{"compound": "As2FeAlO6", "space_group": "R3m", "method": "LDA+U", "largest spin moment on one atom [μB]": 4.239}
{"compound": "MnNbO4", "space_group": "I-4m2", "system": "(1 0 0)-oriented surface, d_slab = 3.9 Å", "method": "DFT-PBE", "largest spin moment on one atom [μB]": 3.089}
{"compound": "NaLiMn2O4", "space_group": "Pmm2", "method": "vdW-DF-C09", "largest spin moment on one atom [μB]": 3.629}
{"compound": "MnS (manganese(II) sulfide)", "space_group": "R-3m", "method": "WC", "largest spin moment on one atom [μB]": 4.081, "experiment": "MnS (α, Fm-3m): ordered moment = 5 μB (for Mn, low temperature, neutron diffraction)"}
{"compound": "CdMnCl4", "system": "2D sheet", "method": "DFT-PBE", "largest spin moment on one atom [μB]": 4.337}
{"compound": "layered perovskite Sr2VO4", "method": "DFT-HSE06", "largest spin moment on one atom [μB]": 0.818}
{"compound": "cubic double perovskite Ba2NaOsO6", "system": "H_i (q = 0) defect, calculated in a cell of 30 atoms", "method": "DFT-PBE", "largest spin moment on one atom [μB]": 0.557}
{"compound": "beta-manganese pyrovanadate", "space_group": "C2/m", "system": "(1 1 0)-oriented surface, d_slab = 10.2 Å", "method": "DFT-r2SCAN", "largest spin moment on one atom [μB]": 4.448}
{"compound": "CoMg4O5", "space_group": "Immm", "method": "DFT (LDA)", "largest spin moment on one atom [μB]": 2.482}
{"compound": "CdFe2Sb2P6O24", "space_group": "R-3", "method": "PBE+U", "largest spin moment on one atom [μB]": 4.209}
{"compound": "pyrophanite (MnTiO3)", "space_group": "R-3", "method": "vdW-DF", "largest spin moment on one atom [μB]": 4.313, "experiment": "ordered moment = 4.529 μB (for Mn, 5 K, neutron powder diffraction)"}
{"compound": "NiCO3", "space_group": "R-3c", "method": "DFT-PBE", "largest spin moment on one atom [μB]": 1.555, "experiment": "ordered moment = 1.9 μB (for Ni, at 4.5 K, by neutron diffraction, on a powder)"}